DFT results

| formula | symmetry | method | cell volume per atom [Å3/atom] | experiment |
|---|---|---|---|---|
| monoclinic LiBa4Pu3O12 | C2/m, #12 | DFT (r2SCAN) | 16 | - |
| trigonal Fr2PuBr6 | P-3m1, #164 | r2SCAN+rVV10 | 37 | - |
| LiRaZr2F11 | I4/m | DFT (r2SCAN) | 13 | - |
| trigonal YbCd2Sb2 | P-3m1, #164 | r2SCAN+rVV10 | 28 | - |
| Rb2UBrCl6 | P1 | r2SCAN+U | 41 | - |
| orthorhombic Pd6Ag5Te | Immm, #71 | DFT (r2SCAN) | 17 | - |
| monoclinic ZnCrPa2O8 | C2/m, #12 | DFT (r2SCAN) | 12 | - |
| monoclinic hydrazoic acid | Cc, #9 | r2SCAN+rVV10 | 11 | - |
| orthorhombic Cs2KF3 | Immm, #71 | DFT (r2SCAN) | 24 | - |
| triclinic W4Al11 | P-1, #2 | DFT (r2SCAN) | 16 | - |
| monoclinic Ti6OS2 | C2/m, #12 | DFT (r2SCAN) | 14 | - |
| rhombohedral Ba2BiCl | R-3m, #166 | r2SCAN+rVV10 | 40 | - |
| triclinic C3H12CuN2O9S | P-1, #2 | r2SCAN+rVV10 | 9 | volume 9.24 Å³/atom (120 K, diffraction) |
| monoclinic LiCrV2O7 | C2, #5 | r2SCAN+U | 12 | - |
| monoclinic Ca2MgSb2 | P2_1/c, #14 | r2SCAN+rVV10 | 30 | - |
| tetragonal Au4InBiSb2 | I4/mmm, #139 | DFT (r2SCAN) | 24 | - |
| monoclinic SrTcN3 | C2/c, #15 | DFT (r2SCAN) | 17 | - |
| hexagonal CaMg6Zr | P-6m2, #187 | DFT (r2SCAN) | 24 | - |
| monoclinic Pd3Se2 | C2/c, #15 | DFT (r2SCAN) | 18 | - |
| Sc5CoCu4 | P4/mmm | DFT (r2SCAN) | 17 | - |
| orthorhombic Cu3Ag | Pmmm, #47 | DFT (r2SCAN) | 13 | - |
| orthorhombic Rb4OBrCl | Cmcm, #63 | r2SCAN+rVV10 | 34 | - |
| Y2GeCl2 | P-3m1 | r2SCAN+rVV10 | 26 | - |
| monoclinic CuNiS4 | C2/c, #15 | r2SCAN+rVV10 | 18 | - |
| tetragonal Ca2LaAg3 | P4/mmm, #123 | DFT (r2SCAN) | 26 | - |
| tetragonal SrAg2In6 | P4/mmm, #123 | DFT (r2SCAN) | 26 | - |
| orthorhombic SrRh2Al8 | Pbam, #55 | DFT (r2SCAN) | 18 | - |
| monoclinic TiFe2Pd8 | C2/m, #12 | DFT (r2SCAN) | 15 | - |
| cubic LaYRh4 | F-43m, #216 | DFT (r2SCAN) | 18 | - |
| monoclinic Ca3Ir2As4 | C2/m, #12 | DFT (r2SCAN) | 21 | - |
| Ca3Ga4 | Immm | DFT (r2SCAN) | 25 | - |
| orthorhombic Li(NH3)2NH2 | C222_1, #20 | r2SCAN+rVV10 | 7 | - |